| crystal | space group | system | method | remark | result | measured |
|---|---|---|---|---|---|---|
| Ba2 Ga1 Te4 | P21/m, No. 11 | - | DFT (r2SCAN) | - | unit cell dimension a 8.176 Å; b 6.793 Å; c-axis length 9.890 Å | - |
| ordered CdSe0.375Te0.625 | P3m1, No. 156 | I substitutional on Te (site 1 of 5), doped with 6.67% iodine | hybrid DFT (HSE06) | - | computed widest gap in the density of states around E_F 0.860 eV; computed E_gap (HOMO-LUMO) 0.000 eV | - |
| Pt1 Se4 Te1 | - | Li substitutional on Pt in a sheet, doped with 25% lithium | DFT (PBEsol) | - | DOS near E_F (about ±0.4 eV) 0.422 states/eV per atom | - |
| Mo1 N2 Ta1 | P2, No. 3 | - | DFT (r2SCAN) | - | volume 10 Å3/atom | - |
| O4 Sn1 Sr2 | P42/ncm, No. 138 | Fe substitutional on Sn, on 1 of 4 sublattice sites | DFT (LDA) | doubtful | computed widest gap in the density of states around E_F 0.565 eV | undoped O4 Sn1 Sr2 (Cmce): optical gap = 4.6 eV (roughly, at an unstated temperature, by optical absorption) |
| Ag2 Hg1 La4 Sn1 | Pmmm, No. 47 | Cd substitutional on Ag (site 2 of 2), doped with 12.5% cadmium | DFT (PBEsol) | - | DOS near E_F (about ±0.4 eV) 0.961 states/eV per atom | - |
| Pt1 Ta2 W1 | Ama2, No. 40 | - | PET-OMAD-S (machine-learned potential) | - | E_f -0.3 eV/atom | - |
| CoSb2O3Br2 | - | F substituting for O (site 2 of 2) in a sheet, 1 in 12 | DFT (PBEsol) | not the ground state; doubtful | workfunction 4.0 eV | - |